We ran HSEsol on L12 TaRh3 (space group Pm-3m) and found that its formation energy is -0.81 eV/atom.

When Cu2ZnSnS4 (I-4) is measured, the formation enthalpy is -467.6 kJ/mol. We ran r2SCAN+rVV10, corrected for spin-orbit coupling on kesterite-type CZTS and found that its formation energy is -0.57 eV/atom.

Measurements on Ti2Ga (P63/mmc) find a formation enthalpy of -117 kJ/mol (give or take 0.015, by high-temperature direct synthesis calorimetry). We ran optB86b-vdW on hexagonal Ti$_2$Ga (space group P6$_3$/mmc) and found that its formation energy is -0.42 eV/atom.

In the lab, TaPd3 (I4/mmm) shows a formation enthalpy of -144.4 kJ/mol (direct synthesis calorimetry at 1473 K). We ran MACE-MPA-0 (a learned potential that was trained on PBE), at its own relaxed structure and not DFT's on D022 TaPd3 (space group I4/mmm) and found that its formation energy is -0.49 eV/atom.

We ran MS2 on orthorhombic Ba$_5$In$_4$Te$_4$S$_7$ (space group Imm2) and found that its formation energy is -1.41 eV/atom.

Measurements on Os2Si3 (Pbcn) find a formation enthalpy of -49.5 kcal/mol (298 K). We ran HSEsol on orthorhombic osmium sesquisilicide (Os$_2$Si$_3$) (space group Pbcn) and found that its formation energy is -0.60 eV/atom.

When Sc5Sn3 (space group P63/mcm) is calculated with RPBE, the formation energy is -0.65 eV/atom.

When monoclinic BGSe (BaGa$_4$Se$_7$) (space group Pc) is calculated with DFT (PBEsol), the formation energy is -0.85 eV/atom.

When monoclinic NaLiHSiB$_3$O$_8$ (space group P2$_1$/c) is calculated with B3LYP, the formation energy is -2.55 eV/atom.

When TaCl4 (C2/m) is measured, the formation enthalpy is -705 kJ/mol (monoclinic, 298 K). When monoclinic tantalum tetrachloride (TaCl$_4$) (space group C2/m) (geometry optimized at the r²SCAN+rVV10 level) is calculated with RPA, the formation energy is -1.46 eV/atom.

When cubic CeIr$_2$ (space group Fd$\bar{3}$m) is calculated with PBE+D3, the formation energy is -0.73 eV/atom.

In experiments on CoSi2 (Fm-3m), the formation enthalpy is -23.6 kcal/mol (CaF2 type, 298 K). We ran HSE06+D3 on fluorite-type CoSi2 (space group Fm-3m) and found that its formation energy is -0.41 eV/atom.

When hexagonal Mo$_5$Ge$_3$ (space group P6$_3$/mcm) (single point on the r2SCAN geometry) is calculated with RPA, the formation energy is -0.06 eV/atom.

In experiments on FeGa3 (P42/mnm), the formation enthalpy is -99.2 kJ/mol (powder, 298 K, direct synthesis calorimetry). We ran MS2 on tetragonal iron trigallide (FeGa$_3$) (space group P4$_2$/mnm) and found that its formation energy is -0.19 eV/atom.

Experiment gives TeCl4 (C2/c) a formation enthalpy of -77.2 kcal/mol (298 K). When monoclinic tellurium tetrachloride (TeCl$_4$) (space group C2/c) is calculated with revPBE+D3, the formation energy is -0.74 eV/atom.

When monoclinic sodium antimony disulfide is calculated with RPBE, the formation energy is -0.66 eV/atom.

We ran PBE0 on NZP-type RbTi$_2$(PO$_4$)$_3$ and found that its formation energy is -2.71 eV/atom.

We ran r2SCAN+D4 on cubic pyrochlore Cd$_2$Re$_2$O$_7$ and found that its formation energy is -1.59 eV/atom.

In experiments on AlSb (F-43m), the formation enthalpy is -50.2 kJ/mol (cubic, 298 K). We ran optB86b-vdW on aluminum antimonide (AlSb) and found that its formation energy is -0.17 eV/atom.

When MnIrSn (space group F-43m) is calculated with r2SCAN+D4, the formation energy is -0.32 eV/atom.

When Dy2O3 (Ia-3) is measured, the formation enthalpy is -1865.2 kJ/mol (cubic, 298 K). When C-type dysprosium oxide is calculated with DFT (LDA), the formation energy is -3.93 eV/atom.

We ran r2SCANh on half-Heusler ZrCoSb and found that its formation energy is -0.73 eV/atom.

When A15 niobium-germanium is calculated with hybrid DFT (HSE06), the formation energy is -0.39 eV/atom.

Experimentally, RhAl (Pm-3m) has a formation enthalpy of -212.7 kJ/mol (powder, direct synthesis calorimetry). When B2 rhodium aluminide is calculated with DFT (LDA), the formation energy is -1.11 eV/atom.